DFT results

- ordered SrZr0.5Ti0.5O3 (space group P4/mmm, No. 123), 2:2 superlattice: GGA-PBEsol V/N 13.0 Å^3/atom
- LaYBr6 (space group P-6, No. 174): MACE-MPA-0 (machine-learned potential) (remark: doubtful: it relaxed to a cell whose proportions differ from the given one's by over 8%) formation energy per atom -2.10 eV atom⁻¹
- TaVNb2C2N2 (space group Pm, No. 6), 1:1 superlattice: MACE-MPA-0 (machine-learned potential) Voigt–Reuss–Hill shear modulus 110.2 GPa, Young's modulus E in the Hill approximation 296.4 GPa, highest zone-center phonon frequency of the computed cell 586.2 cm^-1, Poisson's ratio νH in the Hill approximation 0.344, longitudinal sound velocity vl (polycrystalline) 7.160 km/s, polycrystalline transverse sound velocity 3.488 km/s
- ordered PtSe0.5Te0.5, atomically thin sheet, 180°-twisted bilayer, Se-on-Te stacking: LDA density of states within about 0.2 eV of the Fermi energy 0.455 states/eV per atom
- ideal β-cristobalite GeO2 (space group Fd-3m, No. 227): HSE computed band gap Eg 5.18 eV [experimental value: GeO2 (rutile, P42/mnm): band gap 4.68 eV]
- Zr2NbNiSi4 (space group Pm): GGA-PBE formation energy per atom -0.59 eV atom⁻¹
- ordered AlAs0.5P0.5 (space group R3m, No. 160), 1:1 superlattice: GGA-PBEsol formation energy per atom -0.50 eV atom⁻¹
- SrAl4 (space group I4/mmm, No. 139): LDA density of states within about 0.4 eV of the Fermi energy 0.293 states/eV per atom
- Nb6GaSb (space group Pm-3, No. 200), 1:1 superlattice: GGA-PBEsol (remark: doubtful: it includes the strain energy of another functional's geometry) formation energy per atom -0.22 eV atom⁻¹
- YNbO4 (space group I-4m2, No. 119): GGA-PBEsol V/N 14.4 Å^3/atom [experimental value: YNbO4 (C2/c): volume 12.36 Å³/atom (diffraction)]
- TiGaAl2Sb2As2 (space group Pmm2, No. 25), 4:4 superlattice: r²SCAN computed band gap Eg 0.00 eV
- GaSbAl2N2As2 (space group P3m1), 2 + 2 superlattice: GGA-PBE density of states within about 0.4 eV of the Fermi energy 0.128 states/eV per atom